Simulation summary

Pb3Ge2SeTe4 (space group R3m) | DFT-HSE06 | m_e* 0.13 m0
Hf2CoN (space group Cmcm), -2.4% uniaxial strain along [010] | DFT-PBEsol | V/N 13.4 Å^3/atom
In4GaP2Sb3 (space group R3m) | DFT-PBEsol | lowest zone-center optical phonon frequency (negative if imaginary) 26.53 cm⁻¹
RuB2 (space group Pmmn), +1% biaxial strain in the (010) plane | DFT-r2SCAN | electron-phonon coupling parameter 0.419 | electron mean free path λ (300 K) 7.792 nm; vs measured: unstrained RuB2 (Pmmn): electron–phonon coupling constant = 0.37 (polycrystal, by McMillan's formula, McMillan formula)
MgSiO3 (space group Ibam) | optB86b-vdW+U | hole effective mass m_h* harmonically averaged over directions 2.131 m0
MnNi7 (space group Fm-3m), -2.25% biaxial strain in the (001) plane | DFT (LDA) | magnetization M 0.90 μB/atom
LaCuIn (space group P63/mmc) | vdW-DF-C09 | V/N 23.0 Å^3/atom
kesterite Ag2ZnSiS4 | SevenNet-0 (machine-learned potential) | V/N 21.4 Å^3/atom
Sc2ZrAg3 (space group P4/mmm) | DFT-r2SCAN | ρ_calc 7.012 g cm⁻³ | average nearest-neighbor distance 2.944 angstrom | unit-cell edge length a 3.349 angstrom | cell length c 10.66 angstrom | d_avg (Ag site to first-shell neighbours) 3.117 angstrom
SrAg2Ge2 (space group I4/mmm) | PET-OMat-S (machine-learned potential) | V/N 22.1 Å^3/atom; vs measured: volume = 21.49 Å³/atom (diffraction)
Sc5Pd (space group C2/m) | PET-MAD-S 1.6 (machine-learned potential) | E_f -0.28 eV atom⁻¹
Ti5VC3 (space group P31m) | DFT-r2SCAN | lowest zone-center optical phonon frequency (negative if imaginary) 191.4 cm⁻¹